Calculated properties

* SrAg$_{2}$Al$_{2}$ (space group No. 129): GGA-PBEsol formation energy -0.27 eV per atom
* CdZn7O8 (space group P3m1): r²SCAN mean electron effective mass 0.17 electron masses
* Hf3InO (space group Cmcm), +1.5% biaxial strain in the (001) plane: MACE-MPA-0 (machine-learned potential) volume 17.9 Å³ per atom
* Ta$_{2}$Co$_{3}$Al (space group No. 123): LDA density of states within about 0.2 eV of the Fermi level 0.906 states/eV per atom
* Sn$_{3}$PbO$_{8}$ (space group No. 6), (001)-plane biaxial strain: +1%: r²SCAN median energy of the optical transitions 7.597 eV, energy relative to the unstrained cell 1.403 meV/atom, mean in-plane stress, positive in tension 2.024 GPa
* AlPSSe3 (space group P1): TASK mean electron effective mass 0.80 electron masses
* Pb$_{2}$GeO$_{4}$ (space group No. 139), at 16 GPa: HSE lattice constant a 3.727 Å, lattice constant c 12.35 Å, density 10.66 g/cm³, mean distance to the nearest neighbour 2.037 Å, mean distance from the Pb site to its first shell of neighbours 2.475 Å
* C$_{26}$H$_{8}$Br$_{2}$F$_{14}$N$_{2}$O$_{4}$ (space group No. 2), at 1 GPa: HSE06+D3 calculated band gap 2.51 eV
* Pt$_{2}$Cu (space group No. 227): GGA-PBEsol volume 15.9 Å³ per atom
* Ba2CdO3 (space group I4/mmm): GGA-PBEsol elastic Debye temperature 269.1 K
* W3ZrS6Te2 (space group Imm2): rVV10 calculated band gap 0.00 eV
* MgRuAgIn (space group P-42m): GGA-PBEsol volume 16.6 Å³ per atom
* C28F14O6 (space group P21/c): rVV10 shear modulus (Hill average) 2.65 GPa, Young's modulus (Hill average) 7.34 GPa, Poisson's ratio (Hill average) 0.387
* Fe$_{2}$Ni$_{12}$AlGa (space group No. 139): PET-OMat-S (machine-learned potential) volume 11.2 Å³ per atom
* Li$_{2}$HgSiSSe$_{3}$ (space group No. 1), ordered P1 structure with 50% unlike-atom pairs: vdW-DF2 (remark: doubtful: it includes the strain energy of another functional's geometry) energy relative to the Cm order with 67% unlike pairs 10.99 meV/atom
* LuBiAl$_{2}$O$_{6}$ (space group No. 123): OFR2 formation energy -2.64 eV per atom
* Ta2O5 (space group C2/m), +2.4% uniaxial strain along [100], other dimensions held: GGA-PBEsol calculated smallest direct gap 3.204 eV [experiment: unstrained Ta2O5 (Amm2): band gap 4.0 eV (powder, diffuse reflectance)]
* In2Al5P5Sb2 (space group R3m), +3% uniaxial strain along [11-20], other dimensions held: r²SCAN calculated band gap 0.45 eV
* CO2 (space group R-3c): HSE06+D3 calculated band gap 8.38 eV
* InAlS2 (space group I-42d): GGA-PBEsol (remark: doubtful: the cell is unstable against strain in DFT) elastic constant C11 79.14 GPa, elastic constant C12 50.83 GPa, elastic constant C13 24.99 GPa, elastic constant C33 28.74 GPa, elastic constant C44 -22.86 GPa
* Zr$_{3}$MnAl$_{3}$Si$_{2}$ (space group No. 189): BLYP calculated band gap 0.00 eV
* Sc$_{2}$Ge$_{2}$O$_{7}$ (space group No. 96): r²SCAN lowest optical phonon at the zone centre (negative if imaginary) 88.77 cm⁻¹, mean electronic relative permittivity 3.884, long-wavelength refractive index (mean over directions) 1.971, birefringence (extraordinary less ordinary index) -0.022 [experiment: Sc2Ge2O7 (C2/m): refractive index 1.847]
* Ba$_{2}$ZnSeO$_{6}$ (space group No. 225): r²SCAN (remark: doubtful: the gap is so narrow that the bands may be crossed or inverted) calculated band gap 0.08 eV
* RhRu$_{6}$Pt (space group No. 187): r²SCAN density of states within about 0.2 eV of the Fermi level 0.961 states/eV per atom, shear modulus (Hill average) 165.9 GPa, Young's modulus (Hill average) 425.6 GPa, elastic constant C11 569.7 GPa, elastic constant C12 198.0 GPa, elastic constant C13 190.4 GPa
* C$_{21}$H$_{12}$OTe$_{2}$ (space group No. 13): r²SCAN+D3(BJ) (remark: doubtful: the cells may differ in a second way, such as a distortion that only some of them made, so their differences needn't come from the stated change) density 2.167 g/cm³, lattice constant a 15.71 Å, lattice constant b 6.724 Å, lattice constant c 7.823 Å, β of the conventional cell 96.59 °
* AgNaIn$_{2}$S$_{4}$ (space group No. 121): HSE calculated band gap 2.05 eV
* zircon (ZrSiO$_{4}$): HSE formation energy -3.34 eV per atom [experiment: formation enthalpy -486 kcal/mol (zircon, 298 K)]
* ordered Sn$_{0.0625}$Ge$_{0.875}$Si$_{0.0625}$ (space group No. 160): PET-MAD-S 1.6 (machine-learned potential) bulk modulus 60 GPa
* Ti$_{2}$WMoCo$_{8}$ (space group No. 156), strained +3.6% in shear between [0001] and [1-100]: GGA-PBEsol calculated band gap 0.00 eV
* TiSn$_{3}$Se$_{8}$, nanosheet, in the unit cell of ZrSn$_{3}$Se$_{8}$: LDA work function 5.89 eV
* C$_{5}$H$_{4}$N$_{2}$O$_{3}$S$_{2}$ (space group No. 2), at 4 GPa: HSE06+D3 volume 9.5 Å³ per atom [experiment: C5H4N2O3S2 (P-1) at ambient pressure: volume 11.38 Å³/atom (293 K, diffraction)]
* YInRu2O7 (space group Imma): HSE (remark: not the ground state) volume 11.5 Å³ per atom